With r²SCAN, we obtain for TiV2Ga3 intermetallic (Cmmm, #65) (under uniaxial strain of +1.2% in the [010] direction) a V/N of 14.3 A^3/atom.

Calculations on cubic perovskite SrFeO3 (Pm-3m) (+3% uniaxial strain along [001]) with r2SCAN+rVV10 yield a V/N of 11.3 A^3/atom.

Calculations on the titanium molybdenum silicide Ti2MoSi (Ama2, #40) with PET-MAD-S 1.6 (machine-learned potential) yield a V/N of 14.9 A^3/atom.

With GGA-PBEsol, we obtain for AgGeTaO5 (C2/c, #15) a V/N of 13.1 A^3/atom.

Calculations on PtS (P42/mmc) (-1.6% biaxial strain in the (110) plane) with PET-OMat-S (machine-learned potential) yield a V/N of 18.9 A^3/atom. In experiments on unstrained PtS (P42/mmc), the volume is 18.36 Å³/atom (diffraction).

Calculations on the cadmium hafnium oxide Cd2HfO4 (C2/m, #12) with r2SCANh yield a V/N of 13.5 A^3/atom.

Calculations on the magnesium copper aluminum selenide Mg2CuAlSe4 (I-42m, #121) (-1.5% equibiaxial strain in (100)) with HSE yield a V/N of 23.9 A^3/atom.

With vdW-DF3-opt1, we obtain for NbIr2 (I4/mmm) a V/N of 15.7 A^3/atom.

With MACE-MPA-0+D3(BJ) (machine-learned potential), we obtain for PdO2 (R-3m) a V/N of 11.7 A^3/atom.

With PET-OMAD-S (machine-learned potential), we obtain for TaNb2W2Mo (Amm2) a V/N of 16.5 A^3/atom.

Calculations on C15 NbCr2 (Fd-3m, #227) (under uniaxial strain of +0.8% in the [001] direction) with LAK yield a V/N of 14.3 A^3/atom. Experimentally, unstrained NbCr2 (Fd-3m) has a volume of 14.13 Å³/atom (diffraction).

With r²SCAN, we obtain for NbCrCo intermetallic (Imma, #74) a V/N of 13.0 A^3/atom.

With AM05, we obtain for beta-PtO2 (Pnnm) (-1.5% uniaxial strain along [001]) a V/N of 10.8 A^3/atom.

With GGA-PBEsol, we obtain for TaRhPt2 intermetallic (P4/mmm, #123) a V/N of 15.0 A^3/atom.

With PET-MAD-S 1.6+D3(BJ) (machine-learned potential), we obtain for Ga2BN2As (Imm2, #44) a V/N of 12.0 A^3/atom.

Calculations on the lithium strontium silver oxide LiSr2AgO4 (P4/mmm, #123) (under uniaxial strain of -3% in the [001] direction) with HSEsol yield a V/N of 13.1 A^3/atom.